First-principles data

When Co₃Ni₂Si₁₀ [No. 12] (-1% uniaxial deformation along [001]) is calculated with PET-OMat-S (machine-learned potential), the volume per atom is 12.9 Å3/atom. When Cu₂InGaO₄ [No. 187] (+1.5% uniaxial deformation along [0001]) is calculated with r2SCAN+D4, the volume per atom is 12.2 Å3/atom. We ran PBEsol on ScBi2GaO6 [R3] (-1.5% uniaxial strain along [0001]) and found that its volume per atom is 12.6 Å3/atom. When Co2PtNiSi4 [Pm] (at 1.5 GPa) is calculated with PET-OMat-S (machine-learned potential), the volume per atom is 12.7 Å3/atom. We ran MACE-MPA-0 (machine-learned potential) on HfCu [P-6m2] and found that its volume per atom is 17.9 Å3/atom. When CsKNi2F6 [P4/mmm] is calculated with PBE+U, the volume per atom is 14.3 Å3/atom. When Li₂MnP₂O₈ [No. 15] is calculated with PBE+U, the volume per atom is 11.7 Å3/atom. We ran PBE on MoC₂ [No. 139] and found that its volume per atom is 9.3 Å3/atom. When ordered SnS₁.₇₅Se₀.₂₅ [No. 160] (-1.2% uniaxial deformation along [112̄0]) is calculated with PET-OMat-S (machine-learned potential), the volume per atom is 24.5 Å3/atom. When rutile GeO2 [P42/mnm] (at 2.5 GPa) is calculated with PBE+D3, the volume per atom is 9.6 Å3/atom. Measurements on GeO2 (P42/mnm) at ambient pressure find a volume of 9.22 Å³/atom (diffraction). When tetragonal strontium hafnate [No. 140] is calculated with PET-OMAD-S (machine-learned potential), the volume per atom is 13.4 Å3/atom. When tungsten triselenide (WSe₃) [No. 191] is calculated with PBE, the volume per atom is 33.0 Å3/atom. We ran rev-vdW-DF2 on Pb₂Si₄C₃Ge₃ [No. 156] (0.5 GPa) and found that its volume per atom is 17.9 Å3/atom. When Ca2ScNbO6 [P4/mmm] (at 4.5 GPa) is calculated with MACE-MPA-0 (machine-learned potential), the volume per atom is 12.9 Å3/atom. We ran PET-OMat-S (machine-learned potential) on ordered Ni₃Ge₀.₅Si₀.₅ [No. 123] (-1% uniaxial deformation along [001]) and found that its volume per atom is 11.0 Å3/atom. When FeCoNi₂ [No. 25] is calculated with LDA, the volume per atom is 10.2 Å3/atom. We ran PBE+D3 on CaGa2P2 [P63/mmc] and found that its volume per atom is 21.2 Å3/atom. We ran SevenNet-0 (machine-learned potential) on Ba₂ZrTiSe₆ [No. 164] and found that its volume per atom is 28.3 Å3/atom. When GeBiGa₃Te₇ [No. 156] (-0.75% (0001) biaxial strain) is calculated with rVV10, the volume per atom is 29.9 Å3/atom. We ran PBEsol on MnFePt4Al2 [R-3m] and found that its volume per atom is 14.2 Å3/atom. We ran PBE+U on Na2EuCP2 [P21/c] and found that its volume per atom is 23.9 Å3/atom. We ran MACE-MPA-0 (machine-learned potential) on NbTi₂Mo₃N₆ [No. 156] and found that its volume per atom is 10.2 Å3/atom. When Pt2In3Ga [P-4m2] (-2% uniaxial strain along [100]) is calculated with PBE, the volume per atom is 21.4 Å3/atom. When InSc3AlN5 [R3m] is calculated with PBE, the volume per atom is 11.2 Å3/atom.